Computed values

K7LiSi8 [No. 205] | DFT-r2SCAN | B/G ratio 1.91 | v_l 4.36 km s⁻¹ | shear wave velocity 2.42 km s⁻¹ | mean acoustic wave velocity 2.70 km s⁻¹ | Debye temperature T_D 257 K | lower limit of lattice thermal conductivity 0.52 W m⁻¹ K⁻¹
MnFeSbO6 [No. 102] | r2SCAN+U | B/G ratio 1.94 | v_l 7.98 km s⁻¹ | shear wave velocity 4.41 km s⁻¹ | mean acoustic wave velocity 4.91 km s⁻¹ | Debye temperature T_D 669 K | lower limit of lattice thermal conductivity 2.0 W m⁻¹ K⁻¹
TaReSi [No. 46] | DFT-r2SCAN (remark: metallic, and in good metals electrons carry most of the heat) | B/G ratio 2.20 | v_l 5.47 km s⁻¹ | shear wave velocity 2.91 km s⁻¹ | mean acoustic wave velocity 3.25 km s⁻¹ | Debye temperature T_D 393 K | lower limit of lattice thermal conductivity 1.0 W m⁻¹ K⁻¹; vs experiment: Debye temperature = 338 K (orthorhombic TiFeSi type, ceramic, calorimetric, low-temperature specific heat)
Cu4GaTe5 [No. 160] | r2SCAN+rVV10 (remark: metallic, and in good metals electrons carry most of the heat) | B/G ratio 5.35 | v_l 3.49 km s⁻¹ | shear wave velocity 1.35 km s⁻¹ | mean acoustic wave velocity 1.53 km s⁻¹ | Debye temperature T_D 155 K | lower limit of lattice thermal conductivity 0.40 W m⁻¹ K⁻¹
Ti8GeSb2 [No. 12] | DFT-r2SCAN (remark: metallic, and in good metals electrons carry most of the heat) | B/G ratio 2.06 | v_l 5.66 km s⁻¹ | shear wave velocity 3.07 km s⁻¹ | mean acoustic wave velocity 3.43 km s⁻¹ | Debye temperature T_D 394 K | lower limit of lattice thermal conductivity 0.98 W m⁻¹ K⁻¹
Fe3Sb [No. 225] | DFT-r2SCAN (remark: metallic, and in good metals electrons carry most of the heat) | B/G ratio 3.52 | v_l 4.55 km s⁻¹ | shear wave velocity 2.06 km s⁻¹ | mean acoustic wave velocity 2.33 km s⁻¹ | Debye temperature T_D 291 K | lower limit of lattice thermal conductivity 0.85 W m⁻¹ K⁻¹
V2CoRh6 [No. 69] | DFT-r2SCAN (remark: metallic, and in good metals electrons carry most of the heat) | B/G ratio 2.19 | v_l 6.07 km s⁻¹ | shear wave velocity 3.23 km s⁻¹ | mean acoustic wave velocity 3.61 km s⁻¹ | Debye temperature T_D 454 K | lower limit of lattice thermal conductivity 1.2 W m⁻¹ K⁻¹
SrZn4 [Cmcm] | DFT-r2SCAN (remark: metallic, and in good metals electrons carry most of the heat) | B/G ratio 2.28 | v_l 3.90 km s⁻¹ | shear wave velocity 2.05 km s⁻¹ | mean acoustic wave velocity 2.29 km s⁻¹ | Debye temperature T_D 251 K | lower limit of lattice thermal conductivity 0.60 W m⁻¹ K⁻¹